DFT results

vanadium pentoxide [C2, monoclinic] by r2SCAN -> V/N 12.9 Å³ per atom [expt.: V2O5 (Pmmn): volume = 12.91 Å³/atom (diffraction)]
KTlO [F-43m, cubic] by r2SCAN+rVV10 -> rigidity modulus 10.7 GPa, elastic modulus 27.5 GPa
Pb4O3I2 [C222] by r2SCAN+rVV10 -> lowest Γ-point optical vibrational wavenumber 40 cm^-1, highest optical phonon frequency for q → 0 including the nonanalytic term 459 cm^-1
AgCdTeI [Cc, monoclinic] by r2SCAN+rVV10 -> V/N 34.8 Å³ per atom
KGeF5 [P212121, orthorhombic] by r2SCAN -> heat of formation -2.87 eV per atom
B2 YbZn [Pm-3m] by isotropic Eliashberg theory in PBEsol -> isotropic Eliashberg Tc 0.0 K
antifluorite lithium oxide by r2SCAN -> heat of formation -1.98 eV per atom [expt.: formation enthalpy = -599 kJ/mol (298 K)]
BaBeF4 [I41/amd] by r2SCAN+rVV10 -> density ρ 3.92 g/cc, energy relative to the most stable decomposition products 96 meV/atom, cohesive energy per atom 5.50 eV per atom
PdZrCl6 [C2/m, monoclinic] by HSE06 -> calculated bandgap 2.62 eV
BiHg2F5 [Pmc21, orthorhombic] by r2SCAN -> static relative permittivity 15.1
trigonal GST124 by r2SCAN+D4 -> calculated EP at the smallest direct gap 5.28 eV, calculated optical absorption edge minus bandgap 0.14 eV
Ag3SbI6 [R3, rhombohedral] by HSE06 -> calculated smallest direct gap 2.78 eV
CsAlAs2 [P42/mnm, tetragonal] by r2SCAN+rVV10 -> main component Vzz of the arsenic EFG tensor 26.61 10²¹ V/m², arsenic quadrupole asymmetry parameter 0.31, zero-field NQR frequency ν_NQR of ⁷⁵As 101.65 MHz, ⁷⁵As quadrupole coupling constant 200.12 MHz
RbSbSe2 [C2/c] by r2SCAN+rVV10 -> density ρ 4.28 g/cc, energy relative to the most stable decomposition products 20 meV/atom, cohesive energy per atom 3.06 eV per atom
InTe [R-3m] by PBE -> V/N 33.0 Å³ per atom [expt.: InTe (Fm-3m): volume = 29.22 Å³/atom (diffraction)]
NaCaBO3 [P213, cubic] by r2SCAN -> V/N 14.4 Å³ per atom